First-principles data

According to a learned potential, on a structure that the potential relaxed and DFT didn't, Nb₂O₇Sn₂ (Ima2) has an equilibrium volume V0 from ML force field relaxation only (no DFT relaxation) of 13.86 Å³ per atom, an energy of formation ΔEf from a machine-learned interatomic potential at the geometry optimized with that potential rather than DFT of -2.307 eV/atom and a ML-potential decomposition energy (negative if stable, structure relaxed by the potential and not by DFT) of 85 meV/atom. According to a learned potential, on a structure that the potential relaxed and DFT didn't, CNNb₂ (R-3m) has an equilibrium volume V0 from ML force field relaxation only (no DFT relaxation) of 10.86 Å³ per atom, an energy of formation ΔEf from a machine-learned interatomic potential at the geometry optimized with that potential rather than DFT of -0.937 eV/atom and a ML-potential decomposition energy (negative if stable, structure relaxed by the potential and not by DFT) of 46 meV/atom. At the a learned potential, on a structure that the potential relaxed and DFT didn't level, GeMg₄Ni (Cmce) shows an equilibrium volume V0 from ML force field relaxation only (no DFT relaxation) of 20.10 Å³ per atom, an energy of formation ΔEf from a machine-learned interatomic potential at the geometry optimized with that potential rather than DFT of -0.124 eV/atom and a ML-potential decomposition energy (negative if stable, structure relaxed by the potential and not by DFT) of 116 meV/atom. At the a learned potential, on a structure that the potential relaxed and DFT didn't level, Li₃Pd₂ (P6₃/mmc) shows an equilibrium volume V0 from ML force field relaxation only (no DFT relaxation) of 14.41 Å³ per atom, an energy of formation ΔEf from a machine-learned interatomic potential at the geometry optimized with that potential rather than DFT of -0.310 eV/atom and a ML-potential decomposition energy (negative if stable, structure relaxed by the potential and not by DFT) of 59 meV/atom. At the a learned potential, on a structure that the potential relaxed and DFT didn't level, AuCd₂ (P6₂22) shows an equilibrium volume V0 from ML force field relaxation only (no DFT relaxation) of 19.08 Å³ per atom, an energy of formation ΔEf from a machine-learned interatomic potential at the geometry optimized with that potential rather than DFT of -0.124 eV/atom and a ML-potential decomposition energy (negative if stable, structure relaxed by the potential and not by DFT) of 58 meV/atom. According to a learned potential, on a structure that the potential relaxed and DFT didn't, AgRh2Ir3Sb4Se8 (P-3) has an equilibrium volume V0 from ML force field relaxation only (no DFT relaxation) of 19.67 Å³ per atom, an energy of formation ΔEf from a machine-learned interatomic potential at the geometry optimized with that potential rather than DFT of -0.465 eV/atom and a ML-potential decomposition energy (negative if stable, structure relaxed by the potential and not by DFT) of 51 meV/atom. According to a learned potential, on a structure that the potential relaxed and DFT didn't, Li₂NiSi₂ (I4₁/amd) has an equilibrium volume V0 from ML force field relaxation only (no DFT relaxation) of 13.03 Å³ per atom, an energy of formation ΔEf from a machine-learned interatomic potential at the geometry optimized with that potential rather than DFT of -0.267 eV/atom and a ML-potential decomposition energy (negative if stable, structure relaxed by the potential and not by DFT) of 90 meV/atom. At the a learned potential, on a structure that the potential relaxed and DFT didn't level, YMo3O6 (P-1) shows an equilibrium volume V0 from ML force field relaxation only (no DFT relaxation) of 11.98 Å³ per atom, an energy of formation ΔEf from a machine-learned interatomic potential at the geometry optimized with that potential rather than DFT of -2.392 eV/atom and a ML-potential decomposition energy (negative if stable, structure relaxed by the potential and not by DFT) of 18 meV/atom. Experimentally, AlSiY (Cmcm) has a volume of 19.57 Å³/atom (diffraction). According to a learned potential, on a structure that the potential relaxed and DFT didn't, AlSiY (Cmcm) has an equilibrium volume V0 from ML force field relaxation only (no DFT relaxation) of 20.59 Å³ per atom, an energy of formation ΔEf from a machine-learned interatomic potential at the geometry optimized with that potential rather than DFT of -0.448 eV/atom and a ML-potential decomposition energy (negative if stable, structure relaxed by the potential and not by DFT) of 224 meV/atom. At the a learned potential, on a structure that the potential relaxed and DFT didn't level, BaInSi₅ (Pnma) shows an equilibrium volume V0 from ML force field relaxation only (no DFT relaxation) of 21.77 Å³ per atom, an energy of formation ΔEf from a machine-learned interatomic potential at the geometry optimized with that potential rather than DFT of -0.130 eV/atom and a ML-potential decomposition energy (negative if stable, structure relaxed by the potential and not by DFT) of 85 meV/atom. At the a learned potential, on a structure that the potential relaxed and DFT didn't level, Sc3Au3Ge2Si (Imm2) shows an equilibrium volume V0 from ML force field relaxation only (no DFT relaxation) of 19.52 Å³ per atom, an energy of formation ΔEf from a machine-learned interatomic potential at the geometry optimized with that potential rather than DFT of -0.690 eV/atom and a ML-potential decomposition energy (negative if stable, structure relaxed by the potential and not by DFT) of 66 meV/atom. At the a learned potential, on a structure that the potential relaxed and DFT didn't level, CaHfRe₄ (P6₃mc) shows an equilibrium volume V0 from ML force field relaxation only (no DFT relaxation) of 17.64 Å³ per atom, an energy of formation ΔEf from a machine-learned interatomic potential at the geometry optimized with that potential rather than DFT of -0.023 eV/atom and a ML-potential decomposition energy (negative if stable, structure relaxed by the potential and not by DFT) of 205 meV/atom. According to a learned potential, on a structure that the potential relaxed and DFT didn't, BaBi4O (C2/m) has an equilibrium volume V0 from ML force field relaxation only (no DFT relaxation) of 32.15 Å³ per atom, an energy of formation ΔEf from a machine-learned interatomic potential at the geometry optimized with that potential rather than DFT of -0.833 eV/atom and a ML-potential decomposition energy (negative if stable, structure relaxed by the potential and not by DFT) of 125 meV/atom. According to a learned potential, on a structure that the potential relaxed and DFT didn't, F₄In₃Se₂ (Cmce) has an equilibrium volume V0 from ML force field relaxation only (no DFT relaxation) of 19.65 Å³ per atom, an energy of formation ΔEf from a machine-learned interatomic potential at the geometry optimized with that potential rather than DFT of -1.796 eV/atom and a ML-potential decomposition energy (negative if stable, structure relaxed by the potential and not by DFT) of 100 meV/atom. At the a learned potential, on a structure that the potential relaxed and DFT didn't level, Co₂Ge₃Te₃ (R-3) shows an equilibrium volume V0 from ML force field relaxation only (no DFT relaxation) of 24.29 Å³ per atom, an energy of formation ΔEf from a machine-learned interatomic potential at the geometry optimized with that potential rather than DFT of 0.124 eV/atom and a ML-potential decomposition energy (negative if stable, structure relaxed by the potential and not by DFT) of 367 meV/atom. According to a learned potential, on a structure that the potential relaxed and DFT didn't, Hg2In3 (I-43d) has an equilibrium volume V0 from ML force field relaxation only (no DFT relaxation) of 26.47 Å³ per atom, an energy of formation ΔEf from a machine-learned interatomic potential at the geometry optimized with that potential rather than DFT of 0.051 eV/atom and a ML-potential decomposition energy (negative if stable, structure relaxed by the potential and not by DFT) of 86 meV/atom.